Calculated properties

We ran PBEsol on Ru9Mo (P-6m2) (-1% biaxial strain in the (0001) plane) and found that its atomic volume is 13 Å³ per atom.
When dyscrasite (Ag3Sb) (Pmm2) is calculated with PBEsol, the atomic volume is 19 Å³ per atom. In experiments on Ag3Sb (Pmm2), the volume is 18.69 Å³/atom (diffraction).
We ran PBE on Pt6GeSi2 (P-62m) (+2% biaxial strain in the (0001) plane, other dimensions held) and found that its average nearest-neighbour interatomic distance is 2.458 Å, its smallest first-neighbour distance of silicon is 2.393 Å and its maximum first-shell Si–neighbour separation r_max is 2.393 Å.
We ran PET-OMat-S (machine-learned potential) on NiPd (P-3m1) (-1.5% uniaxial strain along [1-100]) and found that its atomic volume is 13 Å³ per atom.
We ran PBEsol on WHfCSi (R3m) (+2% uniaxial strain along [1-100], other dimensions held) and found that its average nearest-neighbour interatomic distance is 2.284 Å, its smallest first-neighbour distance of silicon is 2.614 Å and its maximum first-shell Si–neighbour separation r_max is 2.876 Å.
When WVC2 (P-6m2) (+2.25% shear strain between [1-100] and [0001]) is calculated with PBEsol, the average nearest-neighbour interatomic distance is 2.037 Å, the smallest first-neighbour distance of vanadium is 2.037 Å and the maximum first-shell V–neighbour separation r_max is 2.080 Å.
When CuAl (R-3m) is calculated with PBE, the density of states within about 0.2 eV of the Fermi energy is 0.313 states/eV per atom, the average electron speed at the Fermi level is 9.731 10⁵ m/s and the energy relative to the C2/m phase is 101.1 meV per atom.
We ran PBE on VHfO4 (P-4m2) and found that its maximum site-projected spin moment is 1.216 Bohr magnetons.